Ge₇S₂Se₂Te₃ (space group R3̄m) by GGA-PBEsol → cell volume per atom 22.5 A^3/atom
CaNi₂AlGa (space group I4̄m2) by RPA@r2SCAN → formation energy per atom -0.37 eV atom⁻¹
Co₃PdTe₈ (space group C2/m), ε_[010] = -1.6%, uniaxial by r²SCAN → DOS within ~0.4 eV of EF 0.450 states/eV per atom, strain energy 1.544 meV per atom, applied uniaxial stress (σ > 0 for tension) -1.239 GPa
Fe₃Al₂Si (space group P3̄m1), (0001) in-plane biaxial strain of +2%, no out-of-plane cell relaxation by TASK (remark: doubtful: the run may have ended in a false, metastable or unconverged electronic or spin state) → DOS within ~0.2 eV of EF 1.033 states/eV per atom, spin polarization near the Fermi level -71.08 %, highest spin magnetic moment among all atomic sites 2.151 μ_B
LiNO₃ (space group R3̄c) by SCAN → hole effective mass (harmonic mean over directions) 3.639 m₀
Cs2SnCl3Br (space group I4mm) by EV93 → electron effective mass m* 0.30 m₀
MnNiSn (space group Cmcm) by BEEF-vdW (remark: doubtful: it includes the strain energy of another functional's geometry) → formation energy per atom -0.11 eV atom⁻¹
α-V₂O₅ (space group Pmmn) by GGA-PBEsol → cell volume per atom 12.7 A^3/atom [observed: volume 12.65 Å³/atom (diffraction)]
ScTi₂B₆ (space group P6/mmm), lattice parameters set to ScV₂B₆ values by SevenNet-l3i5 (machine-learned potential) → Hill-averaged shear modulus GH 201.2 GPa, isotropic Young's modulus in the Voigt–Reuss–Hill (VRH) scheme 485.9 GPa, C11 589.8 GPa, C12 137.0 GPa, C13 171.6 GPa, C33 387.0 GPa
SmSF (space group P4/nmm), pressure: 4 GPa by HSE06 → magnetization M 1.67 Bohr magnetons per atom
TaCoIr (space group P63/mmc) by PBEsol+DMFT → largest paramagnetic-state d-shell local moment at long times 0.208 μ_B, maximum equal-time d-shell moment 1.417 μ_B, quasiparticle mass renormalisation 1.256
Au₂CuAgIn₄Te₈ (space group Amm2), (001) in-plane biaxial strain of +3% by N12 → strain energy 7.412 meV per atom, average in-plane normal stress (+ tensile, − compressive) 1.260 GPa
FePdCu₂ (space group I4̄m2), 120° spiral spin structure by LDA → magnetization M 0.00 Bohr magnetons per atom
Cu3Se2 (space group R32), at 12 GPa by r2SCAN+SOC → DOS within ~0.2 eV of EF 0.757 states/eV per atom
SnAl₂GeP₄ (space group Amm2), Amm2 configuration, 0% heteroatomic pairs by OFR2 (remark: doubtful: it includes the strain energy of another functional's geometry) → relative energy vs. Fmm2 ordering 2.881 meV per atom
C₆H₂F₄O₂ (space group P2₁/c), pressure: 1 GPa by HSE06+D3 → cell parameter a 6.498 Å, length of lattice vector b 4.591 Å, unit-cell parameter c 9.995 Å, calculated density 2.145 g/cm3, average nearest-neighbor distance ⟨dNN⟩ 1.240 Å, minimum first-shell coordination distance d_min of C 1.338 Å